DFT results

At the DFT (r2SCAN) level, Nb5GaSn2 [I4/mcm] shows a mean atomic volume of 18.4 Å³ per atom. In experiments on it, the volume is 18.13 Å³/atom (diffraction).
According to DFT (r2SCAN), Pr3Si2 [P4/mbm] has a mean atomic volume of 27.2 Å³ per atom.